According to PBE, a sheet of ordered TiTe1.5S0.5 (-3% in-plane biaxial strain) has a DOS within ~0.2 eV of E_F of 0.712 states/eV per atom.
At the PBEsol level, Bi3Sb (Pm) (+1.5% [001] uniaxial strain) shows a distance from Sb to its farthest first-shell neighbor of 3.009 Å and a ⟨ε_⊥⟩ of -0.238 %.
At the PBEsol level, TaMnB2 (Amm2) shows a volumetric mass density of 11.01 g/cm³, a mean nearest-neighbour (NN) spacing of 2.035 Å, a length of lattice vector a of 3.025 Å, a b of 3.156 Å, a lattice parameter c of 8.141 Å and an average Ta-site bond length (7 nearest neighbors) of 2.330 Å.
At the SevenNet-l3i5+D3(BJ) (machine-learned potential) level, β-Ge3N4 (P63/m) (started as P63/m) shows an E_f of -0.19 eV/atom. Measurements on Ge3N4 (phase not stated) find a formation enthalpy of -68.2 kJ/mol, or -0.101 eV/atom (298 K).
At the MACE-MPA-0 (machine-learned potential) level, LaFePS (P4/nmm) shows a mean atomic volume of 17.9 Å^3/atom.
At the PBE+D3(BJ) level, Sn2S3Se (P3m1) (at 2 GPa) shows a relative change in volume ΔV/V_0 of -5.381 %.
At the PBEsol level, W3VGeSi7 (Cm) shows an E_f of -0.42 eV/atom.
At the PBE level, GeTiO4 (Cmmm) (same cell size and shape as GeSiO4) shows a mean nearest-neighbour (NN) spacing of 1.844 Å and an average Ti-site bond length (6 nearest neighbors) of 1.883 Å.
According to PBE, Cd2SnSe2Te (P3m1) (P = 6 GPa) has a mean atomic volume of 24.2 Å^3/atom.
According to PET-OMat-S (machine-learned potential), SnMoO5 (Pmn21) has a maximum phonon frequency at Γ (simulation cell) of 874.4 cm-1.
According to r2SCAN, MnO2 (Fd-3m) (remark: not the ground state; doubtful: two programs disagree under PBEsol) has a theoretical bandgap energy of 1.45 eV. In the lab, MnO2 (β) shows a band gap of 0.26 eV (thermal gap from intrinsic conduction, intrinsic conductivity vs temperature).
According to GLLB-SC, Ba3ZrTi2O9 (Cmm2) has a CBM effective mass of 0.85 mₑ.
At the PBE level, KHF2 (I4/mcm) shows a mean atomic volume of 14.2 Å^3/atom. When it is measured, the volume is 13.68 Å³/atom (diffraction).
According to PBE, alpha-PbO2-type MgH2 ((001)-plane biaxial strain: +2%, cell clamped out of plane) has a theoretical bandgap energy of 3.72 eV.
At the r2SCAN level, ScAlN2 (P3m1) (at 15 GPa) shows a low-frequency dielectric constant of 57.6.
At the PBEsol level, NiAs-type MoN (P63/mmc) shows a volumetric mass density of 9.244 g/cm³, a mean nearest-neighbour (NN) spacing of 2.155 Å, a length of lattice vector a of 2.897 Å, a lattice parameter c of 5.435 Å and an average Mo-site bond length (6 nearest neighbors) of 2.155 Å. As measured, MoN (phase not stated) has a density of 9180 kg/m³.
According to PBE, Li6InAuS4 (R-3) has a theoretical bandgap energy of 1.40 eV.
At the PBE level, GeTiO3 (Amm2) (P = 16 GPa) shows a theoretical min. direct gap of 2.470 eV.
According to PBE0@PBE, ordered Si0.5Ge0.5 (R-3m) ((0001)-plane biaxial strain: +1%, cell clamped out of plane) has a theoretical bandgap energy of 1.50 eV. In experiments on Si0.5Ge0.5 (alloy, amorphous), the optical gap is 1.45 eV (film, hydrogenated a-Si,Ge:H, about 50 at.% Ge, glow discharge, Tauc plot).
At the PET-OMat-S (machine-learned potential) level, CrMnPGe (P3m1) (remark: not the ground state) shows a lowest q = 0 optical phonon frequency ν_opt (minus sign if imaginary) of 166.7 cm-1.
At the SevenNet-l3i5 (machine-learned potential) level, MnFePt6 (P4/mmm) shows an E_f of -0.26 eV/atom.
According to PBE+U, Ca3CrFeO6 (R-3c) has a largest single-site spin moment (m_max) of 4.190 Bohr magnetons.
According to PET-OMat-S (machine-learned potential), BeCd2S2Se (P3m1) has an E_f of -0.66 eV/atom.
At the PET-OMat-S (machine-learned potential) level, ordered FeCuIn0.5Al0.5 (P-6m2) (remark: without LO-TO splitting) shows a maximum zone-center phonon frequency (no LO-TO splitting) of 296 cm-1.